Simulation summary

r²SCAN run on monoclinic Ni6Pd3Fe2Mn (space group Pm) finished: net magnetic moment μ = 1.29 μB per atom
r2SCAN+D3(BJ) run on trigonal CdSiS3 (space group P3m1), free-standing 2D crystal, 2 layers finished: DOS(EF) = 0.301 states/eV per atom
rVV10 run on orthorhombic tin(II) oxide (space group Pmn21) finished: V/N = 19.7 Å^3/atom [expt.: SnO (P4/nmm): volume 17.46 Å³/atom (diffraction)]
BLYP run on tetragonal niobium(III) nitride (space group I41md), (1 1 0)-oriented surface, 5.1 Å film finished: ionization potential = 2.36 eV
PBE+D3(BJ) run on Pt3Se4Te2 (space group P3m1), Bi substituting for Te (site 1 of 2), 1 in 8 finished: unit cell dimension a = 3.875 Å, cell parameter along the c axis = 14.66 Å, mean dopant-site bond length (CN = 3) = 2.747 Å, lattice volume change on a per-atom basis = 0.342 %
PBEsol run on rhombohedral AlCuLi2As2 (space group R3m), (11-20)-oriented surface, 8.3 Å film finished: computed min. direct gap = 0.927 eV
LDA run on cubic yttrium dialuminide (space group Fd-3m), substitutional Sn impurity at the Al site, 1 in 16 finished: N(E) within ~0.4 eV of EF = 0.469 states/eV per atom
SevenNet-l3i5 (machine-learned potential) run on AgHF2 (space group R-3m), (10-10) surface, 7.8 Å film finished: surface energy per unit area = 0.29 J/m^2
PBE+D3(BJ) run on rhombohedral HgCdPCl (space group R3m) finished: softest optical mode frequency at q = 0 (negative if unstable) = 30.64 cm-1
PBEsol run on rhombohedral Sn4GeSeTe4 (space group R3m), (11-20)-oriented surface, 4.3 Å film finished: ionization potential = 4.52 eV
PBE+D3 run on rhombohedral InAlGa2O6 (space group R3) finished: Debye temperature from elastic wave velocities = 590.2 K
PBE+U run on tetragonal ordered ZnSe0.5S0.5 (space group P-4m2) (remark: doubtful: it includes the strain energy of another functional's geometry) finished: E_mix (ref. ZnSe and ZnS, both F-43m) = 9.635 meV per atom